Simulation summary

Crystal  Symmetry  experimental value  Theory  Result
Ag2InBS4  I-4  -  SevenNet-l3i5 (machine-learned potential)  elastic constant C44 20.40 GPa; Poisson's ratio (Hill average) 0.384; longitudinal speed of sound in a polycrystal 4.299 km/s; transverse speed of sound in a polycrystal 1.863 km/s; elastic Debye temperature 227.7 K
wurtzite CdSe  -  C44 = 13.2 GPa (at room temperature, on a single crystal), Poisson's ratio = 0.37, longitudinal speed of sound = 3.57 km/s (single crystal, low temperature, resonant Brillouin scattering), transverse speed of sound = 1.54 km/s (single crystal, 300 K, piezoelectrically active shear mode), Debye temperature = 181.7 K (at 0 K)  r2SCAN  elastic constant C44 12.84 GPa; Poisson's ratio (Hill average) 0.370; longitudinal speed of sound in a polycrystal 3.612 km/s; transverse speed of sound in a polycrystal 1.643 km/s; elastic Debye temperature 179.6 K
BaCa2P2  P-3m1  -  r2SCAN  elastic constant C44 32.68 GPa; Poisson's ratio (Hill average) 0.258; longitudinal speed of sound in a polycrystal 5.001 km/s; transverse speed of sound in a polycrystal 2.857 km/s; elastic Debye temperature 301.0 K
Cs2CuMnCl6  I4/mmm  -  SevenNet-0 (machine-learned potential)  elastic constant C44 9.33 GPa; Poisson's ratio (Hill average) 0.264; longitudinal speed of sound in a polycrystal 2.813 km/s; transverse speed of sound in a polycrystal 1.594 km/s; elastic Debye temperature 172.5 K
PdAsO4  I41md  -  SevenNet-0 (machine-learned potential)  elastic constant C44 50.14 GPa; Poisson's ratio (Hill average) 0.348; longitudinal speed of sound in a polycrystal 6.023 km/s; transverse speed of sound in a polycrystal 2.910 km/s; elastic Debye temperature 441.1 K
RhPtCu2  R3m  -  PET-OMAD-S (machine-learned potential)  elastic constant C44 58.26 GPa; Poisson's ratio (Hill average) 0.324; longitudinal speed of sound in a polycrystal 4.859 km/s; transverse speed of sound in a polycrystal 2.478 km/s; elastic Debye temperature 351.4 K
PtAuSn4  P4/mmm  -  PET-MAD-S 1.6 (machine-learned potential)  elastic constant C44 7.71 GPa; Poisson's ratio (Hill average) 0.414; longitudinal speed of sound in a polycrystal 3.116 km/s; transverse speed of sound in a polycrystal 1.196 km/s; elastic Debye temperature 139.8 K
Ti4Cu3  P6/mmm  -  EAM (force field)  elastic constant C44 12.16 GPa; highest zone-centre vibration of the computed cell 424.4 cm⁻¹; Poisson's ratio (Hill average) 0.357; longitudinal speed of sound in a polycrystal 5.025 km/s; transverse speed of sound in a polycrystal 2.369 km/s; elastic Debye temperature 321.8 K